Simulation summary

Task: estimate the MACE-MPA-0 (machine-learned potential) result for a Ge3 Si2 Sn1(11-20) slab (space group P3m1) (8.1 Å film, hydrogen-capped).
Answer: surface energy relative to the bulk and H2 molecules 0.169 J/m²

Q: What does HSE06@PBE give for a two-dimensional structure of γ-gallium(II) selenide (space group R3m) (1 layer)?
A: The theoretical smallest direct gap is 2.959 eV.
In the lab, GaSe (R3m) shows a band gap of 2.3 eV (film, doped, 3 layers, 77 K, Scanning tunnelling spectroscopy).

Task: estimate the PBE+D3(BJ) result for Cu2TeSe (space group P3m1).
Answer: volume 22.0 Å³/atom

Task: estimate the optB88-vdW result for O_N in germanium(IV) nitride (space group I-43d) (1 in 16).
Answer: theoretical widest gap near the Fermi level 1.219 eV and theoretical gap between filled and empty levels 0.000 eV

Q: What does r2SCAN meta-GGA give for a wurtzite aluminum antimonide(11-20) slab (8.7 Å film)?
A: The ionization potential is 5.29 eV.
When AlSb (phase not stated) is measured, the ionisation energy is 5.22 eV (photothreshold).

Q: What does MEAM (force field) give for a Co1 Fe1(110) slab (space group Pm-3m) (15.6 Å film)?
A: The surface energy is 2.48 J/m2.

Task: estimate the WC result for Al2 Ga1 In1 N4 (space group P1) (remark: doubtful: it includes the strain energy of another functional's geometry).
Answer: energy of mixing from GaAlN2 and InAlN2 in the Cm structure 11.01 meV/atom

Task: estimate the DFT (PBEsol) result for C1 N3 Nb2 Ti2 (space group I4/mmm).
Answer: volume 10.1 Å³/atom

Task: estimate the PET-OMat-S (machine-learned potential) result for the (100) surface of CoAuSi2 (space group Pmn21) (3.5 Å film).
Answer: surface energy 1.04 J/m2

Q: What does HSE06 hybrid DFT give for a two-dimensional structure of Bi1 Sb1 Se1 Te2 (space group R3m) (1 layer) (remark: doubtful)?
A: The electron affinity is 4.21 eV.

Q: What does MACE-MPA-0 (machine-learned potential) give for ferroelectric lithium tantalate?
A: The formation energy is -2.88 eV/atom.
As measured, it has a formation enthalpy of -1419.2 kJ/mol (hexagonal, 298 K).

Task: estimate the PBE+D3(BJ) result for a sheet of ZnTiO2Cl2 (space group Pmm2) (1 layer).
Answer: formation energy -1.97 eV/atom